DFT results

According to GGA-PBEsol, Ge1 O8 Ti3 in P312, No. 149 (-4.5% [0001] uniaxial strain, lateral dimensions fixed) has a lowest q = 0 optical phonon frequency ν_opt (minus sign if imaginary) of -70.28 cm-1.
According to PET-MAD-S 1.6 (machine-learned potential), PbCdSe₂ (lead cadmium selenide) in R3̄m, No. 166 has a polycrystalline shear modulus in the Voigt-Reuss-Hill approximation of 23.74 GPa, a Young's modulus (Voigt–Reuss–Hill average) of 62.59 GPa, a second-order elastic constant C11 of 86.52 GPa, a second-order elastic constant C12 of 44.21 GPa, a second-order elastic constant C13 of 42.58 GPa and a second-order elastic constant C33 of 85.71 GPa.
At the SevenNet-0 (machine-learned potential) level, B2 N3 Sc1 in P6̄m2, No. 187 (remark: doubtful: it includes the strain energy of another functional's geometry) shows a formation energy of -0.31 eV/atom.
According to r2SCAN meta-GGA, HfTaTi₂O₈ (hafnium tantalum titanium oxide) in Pmmm, No. 47 has a volume per atom of 11.4 Å³ per atom.
At the GGA-PBEsol level, GaAlO₃ (gallium aluminum oxide) in Cm, No. 8 (uniaxial [001] strain of +2%) shows a unit-cell parameter a of 11.93 Å, a b-axis lattice constant of 2.983 Å, a lattice constant c of 5.837 Å, a mass density of 4.777 g/cc, a mean nearest-neighbor separation of 1.833 Å and a minimum first-shell coordination distance d_min of Ga of 1.824 Å.
At the PET-OMat-S (machine-learned potential) level, CaCdZn2O4 in Amm2 shows a volume per atom of 15.5 Å³ per atom.
At the HSE06@PBE level, In₂GaAlO₆ (indium gallium aluminum oxide) in R3, No. 146 (uniaxial [0001] strain of +1%) shows a calculated min. direct gap of 3.813 eV.
At the PBE+U level, EuCoNiBi2 in P4/nmm shows a volume per atom of 22.5 Å³ per atom.
At the optB88-vdW level, a 2D sheet of Br1 Ge2 P1 (biaxial in-plane strain ε = +1%) shows an electron affinity of 4.55 eV.
According to SCAN, hcp Ni in P63/mmc has a volume per atom of 10.5 Å³ per atom. In experiments on Ni (Fm-3m), the volume is 10.94 Å³/atom (293 K, diffraction).
According to GGA-PBEsol, Mg3ZnO4 in Pm-3m (remark: doubtful) has a hole eff. mass (directional harmonic avg.) of 0.940 m_0.
At the GW (G₀W₀@PBE) level, YScInN₃ (yttrium scandium indium nitride) in P3m1, No. 156 shows a calculated band gap of 1.98 eV.
At the PW91 level, CoCuTe₄ (cobalt copper telluride) in P2₁/c, No. 14 (+3% equibiaxial strain in (001), other strain components zero) shows a density of states within about 0.4 eV of the Fermi energy of 0.489 states/eV per atom, an E_strained − E_unstrained of 18.34 meV atom⁻¹ and an avg. in-plane stress (+ = tension) of 3.910 GPa.
According to rigid-ion Morse (force field), Sr₂ZrSnO₆ (strontium zirconium tin oxide) in Pmm2, No. 25 (remark: doubtful; without LO-TO splitting) has a highest phonon wavenumber at q = 0 (without LO–TO splitting) of 918 cm-1.
According to PET-OMat-S (machine-learned potential), B3 Ga2 N6 Sc1 in P3m1, No. 156 has a volume per atom of 9.2 Å³ per atom.
According to PET-MAD-S 1.6 (machine-learned potential), Cd3 Pb1 S3 Se1 in P3m1, No. 156 has a formation energy of -0.71 eV/atom.